Within r²SCAN, FeGa in R3̄m is found to have a mean Fe Bader volume of 12.0 Å3 and a mean Ga Bader volume of 14.6 Å3.
AuCu₂Hf₃ in P4mm was studied in r²SCAN, where its DOS(EF) equals 0.66 per eV per atom.
Within r²SCAN, Hf₂Nb₂TaTi₄ in P1̄ is found to have a mean Hf Bader volume of 18.8 Å3, a mean Ti Bader volume of 13.8 Å3, a mean Ta Bader volume of 26.2 Å3 and a mean Nb Bader volume of 25.0 Å3.
Within r²SCAN, Mn2PuS4 in Cmcm is found to have a V/N of 19.4 Å³ per atom.
TlCoVCl6 in C2 was studied in r2SCAN+U+rVV10 shifted to the HSE06 gap, where its zero-frequency electronic refractive index equals 1.89, its high-frequency dielectric constant ε∞ equals 3.56, its 589 nm refractive index equals 1.95, its optical anisotropy Δn in the long-wavelength limit equals 0.042, its optical anisotropy Δn (589 nm) equals 0.061 and its Vd equals 17.
Within r2SCAN+U, brownmillerite GaMnO₅Sr₂ is found to have a largest magnetic moment from the spin density integrated over an atomic sphere of 3.26 μB, an average spin splitting within 1 eV below the valence band maximum of 0.014 eV, a mean spin-splitting energy over the first 1 eV of the unoccupied bands of 0.00 eV and a stabilization energy of the best altermagnetic state over the best competing magnetic state of 0.2 meV per magnetic atom. As measured, it has an ordered moment of 3.16 μB (for Mn, neutron powder diffraction).
NiCm6Si2S14 in P3 was studied in r²SCAN, where its total moment μ_tot equals 0.00 μB per formula unit.
Within r²SCAN, ScZr₁₁ in P6/mmm is found to have a L* of 81, a color coordinate a* of 1, a b* of 1 and a chroma C* of 1.
Ba3Ag4Al4 in I-43m was studied in r²SCAN, where its imaginary part of the interband dielectric function at 0.5 eV equals 38, its imaginary part of the interband dielectric function at 0.75 eV equals 40, its imaginary part of the interband dielectric function at 1 eV equals 39, its imaginary part of the interband dielectric function at 1.25 eV equals 25, its imaginary part of the interband dielectric function at 1.5 eV equals 22 and its imaginary part of the interband dielectric function at 2 eV equals 18.
C₁₀H₁₂N₂OS₂ in P1̄ was studied in r2SCAN+rVV10, where its valence-band separation Ev1 − Ev2 equals 0.06 eV.
Within r2SCAN with spin–orbit coupling, LaCrAsO in P4/nmm is found to have a magneto-crystalline anisotropy energy density K_MCA of 0.34 MJ/m³ and a MAE of 0.16 meV per magnetic atom.
Within r²SCAN, HfO₉Rb₂Si₃ in P6₃/m is found to have a me* of 0.46 mₑ.
Within r2SCAN+U, BiMn3O8 in P4332 is found to have a magnitude of the Mn spin magnetic moment with spin-orbit coupling of 2.60 μB and a total spin magnetic moment with spin-orbit coupling of 7.99 μB per formula unit.
Within HSE, RbBa2PaS5 in Immm is found to have a theoretical Eg^dir of 2.64 eV, a bandgap calculated with spin–orbit coupling (SOC) of 2.43 eV and a theoretical minimum vertical band gap in the presence of SOC of 2.51 eV.
Within r2SCAN+rVV10, C₁₆H₁₃NO₇Zn in P1̄ is found to have an EFG Vzz (N) of -7.85 ×10²¹ V/m², an asymmetry parameter of the electric field gradient at N of 0.12, a N quadrupolar coupling magnitude of 3.88 MHz, a position of the highest-frequency peak in the nitrogen NQR spectrum of 3.03 MHz, an EFG Vzz (Zn) of -6.02 ×10²¹ V/m² and an asymmetry parameter of the electric field gradient at Zn of 0.35.
Ir₂MgO₆ in P4₂/mnm was studied in r²SCAN, where its reflectance dip wavelength equals 600 nm and its R at the reflectance dip equals 20 %.
AcGeO₆Ru in P3̄1c was studied in r²SCAN, where its valence-band separation Ev1 − Ev2 within the VBM spin channel equals 0.00 eV.
Within r²SCAN, Au₃Bi₄Pd in Pmm2 is found to have a partial DOS of Pd 4d states at EF per eV and Pd atom of 0.26, a partial DOS of Au 5d states at EF per eV and Au atom of 0.11, a partial DOS of Bi 6s states at EF per eV and Bi atom of 0.035 and a partial DOS of Bi 6p states at EF per eV and Bi atom of 0.63.
As₆Pt₄Sr in C2/c was studied in r²SCAN, where its bulk elastic modulus equals 127 GPa.
Within r2SCAN+rVV10, NaLiB2N2H10 in P-1 is found to have a V/N of 8.3 Å³ per atom. Measurements on it find a volume of 9.06 Å³/atom (296 K, diffraction).
Cl₇CsGe₂Rb₂ in C2/m was studied in r²SCAN, where its r²SCAN energy gap without spin-orbit interaction equals 1.95 eV.
hexagonal YGaO3 in P63cm was studied in r²SCAN, where its EFG Vzz (Ga) equals -12.2 ×10²¹ V/m², its asymmetry parameter of the electric field gradient at Ga equals 0.04, its Ga quadrupolar coupling magnitude equals 50.6 MHz and its position of the highest-frequency peak in the gallium NQR spectrum equals 25.3 MHz.
Within r²SCAN, CuIrMnS₄ in Imma is found to have a plasma energy of 1.04 eV, a root-mean-square Fermi velocity of 1.95 ×10⁵ m/s, a resistivity–mean free path product (ρλ) of 95.8 ×10⁻¹⁶ Ω m², a lowest plasma frequency ωp of 0.92 eV, a maximum plasma frequency of 1.16 eV and a ρλ product along the best axis of 80.9 ×10⁻¹⁶ Ω m².
H₄Li₃Rh in Cmcm was studied in r²SCAN, where its bulk-to-shear modulus ratio equals 1.58, its longitudinal wave velocity equals 5.15 km/s, its transverse wave speed cT equals 3.01 km/s, its average elastic wave velocity vm equals 3.34 km/s, its Debye characteristic temperature equals 475 K and its κph,min equals 1.4 W/m-K.
Ag₃F₇Ir in Cm was studied in r²SCAN, where its width of the fully spin-polarized energy window below the VBM equals 0.16 eV and its CBM offset between the two spin channels equals 0.92 eV.
ordered BaIn₀.₅Al₀.₅ in Amm2 was studied in r²SCAN, where its width of the energy range where the principal components of Re ε differ in sign equals 0.00 eV and its absorptive part ε2 of the interband dielectric function averaged from 800 to 2500 nm equals 25.
Within r²SCAN, Am₄FeOS₆ in P6₃mc is found to have a magnitude of the Fe spin magnetic moment with spin-orbit coupling of 3.52 μB, a magnitude of the Am spin magnetic moment with spin-orbit coupling of 5.30 μB, a magnitude of the S spin magnetic moment with spin-orbit coupling of 0.16 μB and a total spin magnetic moment with spin-orbit coupling of 19.38 μB per formula unit.
Within r²SCAN, Cu₅SrZn₇ in Imm2 is found to have an imaginary part of the interband dielectric function at 0.5 eV of 140, an imaginary part of the interband dielectric function at 0.75 eV of 83, an imaginary part of the interband dielectric function at 1 eV of 56, an imaginary part of the interband dielectric function at 1.25 eV of 31, an imaginary part of the interband dielectric function at 1.5 eV of 18 and an imaginary part of the interband dielectric function at 2 eV of 12.
Within r2SCAN+rVV10, Tl5AsBr8 in F-43m is found to have an energy above the convex hull of 130 meV per atom, a crystal binding energy relative to isolated atoms of 2.60 eV per atom, a density ρ of 5.12 g/cc and a SOC-corrected formation energy of -0.636 eV per atom.
Within r²SCAN, PtS₂Se₃Y₆ in C2/m is found to have a width of the energy range where the principal components of Re ε differ in sign of 0.00 eV and an absorptive part ε2 of the interband dielectric function averaged from 800 to 2500 nm of 27.
Within HSE, K₃O₈P₂Y in P3̄m1 is found to have a theoretical Eg^dir of 6.86 eV and a bandgap calculated with spin–orbit coupling (SOC) of 6.73 eV.
Within r2SCAN+rVV10, Bi₄SeY₅ in I4/m is found to have a density of states at the Fermi energy including spin-orbit interaction of 0.24 per eV per atom.